| Compound | Space group | Case | Theory | Volume [Å³ per atom] | measured |
|---|---|---|---|---|---|
| MoReS4 | P-6m2 | P = 2 GPa | rev-vdW-DF2 | 17 | - |
| TiSiC2 | P3m1 | ε_biax = -1% in the (11-20) plane | DFT (PBEsol) | 11 | - |
| InGa5P5Sb | P3m1 | - | GFN1-xTB (tight binding) | 24 | - |
| SnSeTe | P63mc | P = 1 GPa | DFT-LDA | 26 | - |
| ErNiSn4 | Cmmm | - | DFT (PBE) | 23 | - |
| IrSn2 | Fm-3m | P = 1 GPa | PET-OMat-S (machine-learned potential) | 22 | IrSn2 (Fm-3m) at ambient pressure: volume = 21.22 Å³/atom (diffraction) |
| ScInAl2O6 | P-3m1 | P = 9 GPa | DFT (PBEsol) | 10 | - |
| Ge2SiN4 | I-42d | ε_biax = -1% in the (001) plane | DFT (PBE) | 11 | - |
| LiNd2AgSb4 | P-4m2 | - | DFT (PBE) | 26 | - |
| BiFe2SbO6 | Cm | ε_biax = -2% in the (100) plane | SevenNet-0 (machine-learned potential) | 14 | - |
| HfTaSi2 | Pmmm | - | LAK | 17 | - |
| hcp Au | P63/mmc | - | vdW-DF-cx | 18 | volume = 17.77 Å³/atom (diffraction) |
| Ti7NiSi8 | Pm | +1.2% biaxial strain in the (001) plane | r2SCAN meta-GGA | 15 | - |
| MgSnO2 | P21/m | - | DFT (PBEsol) | 16 | - |
| TiFePt3Ni3 | P-4m2 | - | DFT (PBE) | 13 | - |
| VMoN2 | P-3m1 | - | DFT (PBEsol) | 9 | - |